Compound	Space group	System	Method	Result	lab value
cation-ordered rocksalt trilithium niobate	-	gap: G0W0	the Bethe-Salpeter equation (on r²SCAN's bands)	binding energy of the lowest singlet exciton by the Bethe-Salpeter equation 1.304 eV; height of the first bright exciton above the lowest singlet 359 meV; separation of the lowest singlet from the first that isn't dark 26 meV; height of the lowest singlet exciton above the lowest triplet 458.0 meV	-
rhombohedral La4In3	R-3, rhombohedral	-	PBEsol	shear modulus 18 GPa; Young's modulus 48 GPa	-
triclinic Cu3CdFeGaTa2O12	P-1, triclinic	-	r²SCAN+U	shear modulus 99 GPa; Young's modulus 258 GPa	-
tetragonal TiSnO3	-	-	r²SCAN, of the electrons alone, at long wavelengths	birefringence 0.002; refractive index 2.473	-
SrBiTiNbO6	F-43m	-	r2SCAN	formation energy -2.60 eV per atom	-
rhombohedral Te3Se3	R3, rhombohedral	-	DD-r²SCANH with spin-orbit coupling	excess of the least direct gap over the band gap by DD-r2SCANH 0.22 eV	-
monoclinic Hf2TiS6	C2/m, monoclinic	carriers: electrons	HSE06 with spin-orbit coupling where it matters, over all directions	electron effective mass 0.77 electron masses	-
tetragonal La3Ti2Ge4N11	P4_2bc, tetragonal	(110) slab	r2SCAN	surface energy 1.72 J/m²	-
orthorhombic IrPSe	Pca2_1, orthorhombic	-	r²SCAN+rVV10	formation energy -0.77 eV per atom	-
cubic LiCuPo	F-43m, cubic	-	r2SCAN	volume 20.8 Å³ per atom	-
trigonal MgTiAs2O6	P3m1, trigonal	-	r2SCAN	formation energy -2.16 eV per atom	-
tetragonal Y2InSi2	P4/mbm, tetragonal	(310) slab	r2SCAN	work function 3.53 eV	-
monoclinic SrLaMgTaO6	Pc, monoclinic	-	HSE06	formation energy -3.22 eV per atom	-
FeCrF6	P312	-	r²SCAN+U	lead of parallel spins over the best other order -33 meV per magnetic atom	-
rhombohedral Sn5Sb6	R-3m, rhombohedral	-	PBEsol	phonon-limited resistivity at 300 K 16.9 μΩ cm	-
AgZn3	P-6m2	-	r2SCAN	phonon-limited resistivity at 300 K 6.4 μΩ cm	-
rhombohedral CoAlO3	R3c, rhombohedral	nonmagnetic calculation	r²SCAN+U	density 5.22 g/cm³	-
monoclinic HgS2	C2/c, monoclinic	(100) slab	r2SCAN	surface energy 0.09 J/m²	-
hambergite (Be2(BO3)(OH))	-	-	r2SCAN	formation energy -2.54 eV per atom	-
tetragonal MnNi4Be3	P4/mmm, tetragonal	-	r2SCAN	largest atomic moment 3.59 μB; magnetisation 0.00 T; size of the spin polarisation at Fermi level 0.00 %; lead of parallel spins over the best other order -222 meV per magnetic atom	-
MgNiO2	P4/mmm	temperature: 300, grain: 20	Boltzmann equation in r²SCAN+U	mean width of the phonons, as a share of their frequency, at 300 K by the Boltzmann equation in r2SCAN+U 0.99 %; share of the lattice thermal conductivity that is tunnelling between modes at 300 K by the Boltzmann equation in r2SCAN+U 0.52 %	-
wurtzite zinc monoselenide	-	-	r²SCAN+rVV10	formation energy -0.82 eV per atom	ZnSe (F-43m): formation enthalpy = -38 kcal/mol (298 K)
cubic Cu3Sn2Si3P6	I-43m, cubic	-	PBEsol	density 4.74 g/cm³; energy above competing phases 43 meV/atom	-
monoclinic K2CdSnTeSeS2	Cm, monoclinic	-	r²SCANh	magnetic moment 0.00 μB per atom	-
tetragonal Nb5Cu2Si	I4/mcm, tetragonal	-	r2SCAN	formation energy -0.18 eV per atom	-
orthorhombic YGe2	Cmcm, orthorhombic	-	r2SCAN	magnetic moment 0.00 μB per atom	-
orthorhombic NaSiB6	Imma, orthorhombic	-	r²SCAN+rVV10	magnetic moment 0.00 μB per atom	-
orthorhombic GaAl3N4	Pmn2_1, orthorhombic	temperature: 300	Boltzmann equation in the hybrid HSE06	mean lattice thermal conductivity in HSE06 at 300 K 120.2 W/(m K); lattice thermal conductivity in its worst direction at 300 K by the Boltzmann equation in HSE06 112.29 W/(m K); ratio of the best direction's lattice thermal conductivity to the worst's at 300 K by the Boltzmann equation in HSE06 1.13; mean width of the phonons, as a share of their frequency, at 300 K by the Boltzmann equation in HSE06 0.26 %; share of the lattice thermal conductivity that is tunnelling between modes at 300 K by the Boltzmann equation in HSE06 0.19 %	-
rhombohedral Mg3Si2Te6	R-3, rhombohedral	-	r²SCAN+rVV10	formation energy -0.62 eV per atom	-
monoclinic PbHgS	P2_1/m, monoclinic	temperature: 600, bands: hse06	Boltzmann transport at a constant relaxation time (r²SCAN's bands fitted to HSE06's, with spin-orbit coupling)	Seebeck coefficient without doping at 600 K 92 μV/K	-
fcc elemental gallium	-	-	r2SCAN	volume 17.9 Å³ per atom	Ga (Cmcm): volume = 18.63 Å³/atom (220 K, diffraction)
tetragonal ZrNb8	I4/mmm, tetragonal	-	r2SCAN	logarithmic mean energy of the phonons that couple in r2SCAN 11.5 meV; London penetration depth without defects in r2SCAN 54 nm; coherence length without defects in r2SCAN 9 nm; spread of the superconducting gap over the Fermi surface in r2SCAN 20 %; product of λ and the phonons' mean square energy in r2SCAN 374 meV²	-